crystal	space group	system	functional	remark	result	experiment
trimanganese silicide (Mn3Si)	Pm-3m	at the lattice parameters of Ni3Si	LAK	doubtful	Fermi velocity averaged over the Fermi surface 2.127 10⁵ m/s	-
Co2FeSi	Fm-3m	-	DFT-PBE	-	Fermi velocity averaged over the Fermi surface 2.855 10⁵ m/s; largest single-site spin moment (m_max) 2.774 μ_B; free-carrier plasma energy averaged over all directions 6.135 eV; product of resistivity and electron mean free path, averaged over directions 8.489 10⁻¹⁶ Ω m²	ordered moment 2.6 μB (L2_1 full Heusler, for Fe, 300 K, XMCD at L2)
ruthenium metal (Ru)	P63/mmc	-	vdW-DF-cx	-	Fermi velocity averaged over the Fermi surface 5.161 10⁵ m/s	-
NiAs-type scandium monotelluride	-	(0001) biaxial strain, ε = +1%	DFT-PBEsol	doubtful	Fermi velocity averaged over the Fermi surface 3.472 10⁵ m/s	-
simple cubic elemental antimony	-	external pressure of 2 GPa	LAK	-	Fermi velocity averaged over the Fermi surface 16.33 10⁵ m/s	-
CuNb	Cmcm	-	DFT-PBEsol	doubtful	Fermi velocity averaged over the Fermi surface 3.387 10⁵ m/s	-
AgAlOSe	Pmm2	external pressure of 2 GPa	DFT-PBE	-	Fermi velocity averaged over the Fermi surface 4.959 10⁵ m/s	-
SnCdS2	P4/mmm	-	DFT-PBEsol	doubtful	Fermi velocity averaged over the Fermi surface 6.656 10⁵ m/s	-
Mg2TlAl	F-43m	-	DFT-r2SCAN	doubtful	Fermi velocity averaged over the Fermi surface 9.280 10⁵ m/s	-
BaPtSb	P-6m2	-	DFT-PBEsol	doubtful	Fermi velocity averaged over the Fermi surface 4.239 10⁵ m/s	-
AgCo	P-6m2	-	DFT-PBEsol	-	Fermi velocity averaged over the Fermi surface 2.991 10⁵ m/s; largest single-site spin moment (m_max) 1.763 μ_B	-
NiCu	Cmmm	-	DFT-PBEsol	-	Fermi velocity averaged over the Fermi surface 3.339 10⁵ m/s	-
B2 CuPd	Pm-3m	-	DFT-r2SCAN	-	Fermi velocity averaged over the Fermi surface 4.236 10⁵ m/s	-
HfN	P63/mmc	-0.8% uniaxial strain along [0001]	DFT-PBE	doubtful	Fermi velocity averaged over the Fermi surface 6.612 10⁵ m/s	-
europium(II) telluride (EuTe)	Fm-3m	under uniaxial strain of +2% in the [111] direction	DFT-PBE	-	Fermi velocity averaged over the Fermi surface 1.637 10⁵ m/s; largest single-site spin moment (m_max) 6.797 μ_B	unstrained EuTe (NaCl type, Fm-3m): ordered moment 6.94 μB (for Eu, extrapolated to 0 K)
MoCo	P4/mmm	-	DFT (LDA)	-	Fermi velocity averaged over the Fermi surface 5.465 10⁵ m/s	-
AuCu3-type YTl3	Pm-3m	-	DFT-r2SCAN	-	Fermi velocity averaged over the Fermi surface 6.997 10⁵ m/s; G_VRH 17.67 GPa; polycrystalline Young's modulus (Hill) 47.80 GPa; c11 72.55 GPa; c12 45.07 GPa; c44 20.90 GPa	-
CaCuOS	Pmmm	-	rSCAN	-	Fermi velocity averaged over the Fermi surface 6.541 10⁵ m/s	-
TlGaBi2	P-4m2	-	DFT-PBEsol	-	Fermi velocity averaged over the Fermi surface 6.315 10⁵ m/s	-
L10 AuCu	P4/mmm	-	DFT-PBE	doubtful	Fermi velocity averaged over the Fermi surface 9.385 10⁵ m/s	-
Ni2NCl	P-4m2	-	revTPSS	-	Fermi velocity averaged over the Fermi surface 1.456 10⁵ m/s	-
W2Cr	P-3m1	-	DFT-PBE	doubtful	Fermi velocity averaged over the Fermi surface 4.646 10⁵ m/s	-
L12 Ni3Ge	-	-	DFT-PBEsol	-	Fermi velocity averaged over the Fermi surface 1.649 10⁵ m/s	-
NaGe3	Pm-3m	-	DFT (LDA)	doubtful	Fermi velocity averaged over the Fermi surface 7.330 10⁵ m/s	-
half-Heusler NbCoSb	F-43m	(001) biaxial strain, ε = +1.6%	DFT (LDA)	-	Fermi velocity averaged over the Fermi surface 2.066 10⁵ m/s; E_strain 8.678 meV/atom; direction-averaged in-plane stress σip (positive for tension) 4.971 GPa	-
ordered Hf0.5Ti0.5Si	Cmmm	-	RPBE	doubtful	Fermi velocity averaged over the Fermi surface 4.042 10⁵ m/s	-
GaAlNAs	P3m1	(0001) biaxial strain, ε = -2%	PBE+D3	-	Fermi velocity averaged over the Fermi surface 3.770 10⁵ m/s; E_strain 7.943 meV/atom; direction-averaged in-plane stress σip (positive for tension) -3.872 GPa	-
ordered TiGe0.5Si0.5	P4/mmm	external pressure of 8 GPa	DFT-PBEsol	doubtful	Fermi velocity averaged over the Fermi surface 3.818 10⁵ m/s	-
nickel monohydride (NiH)	Fm-3m	-	DFT-PBEsol	-	Fermi velocity averaged over the Fermi surface 4.332 10⁵ m/s; G_VRH 78.54 GPa; polycrystalline Young's modulus (Hill) 211.0 GPa; c11 318.9 GPa; c12 176.6 GPa; c44 83.88 GPa	-
quaternary Heusler CrFeCoGa	F-43m	-	DFT-PBEsol	-	Fermi velocity averaged over the Fermi surface 1.750 10⁵ m/s	-
α-magnesium metal	-	-	DFT-PBE	-	Fermi velocity averaged over the Fermi surface 9.967 10⁵ m/s; G_VRH 19.11 GPa; polycrystalline Young's modulus (Hill) 48.84 GPa; c11 63.12 GPa; c12 26.29 GPa; c13 21.26 GPa	shear modulus 17.3 GPa (single crystal, Hill average of measured single-crystal constants), Young's modulus 45 GPa (hcp, 298 K), C11 59.43 GPa (single crystal, 298 K, adiabatic, ultrasonic pulse), C12 25.7 GPa (hexagonal, single crystal, 298 K, adiabatic), C13 21.7 GPa (single crystal, 298 K, adiabatic, ultrasonic pulse)
omega-phase niobium metal	-	-	DFT-PBEsol	-	Fermi velocity averaged over the Fermi surface 4.653 10⁵ m/s; c11 267.8 GPa; c12 148.4 GPa; c13 97.00 GPa; c33 383.9 GPa; c44 -3.37 GPa	-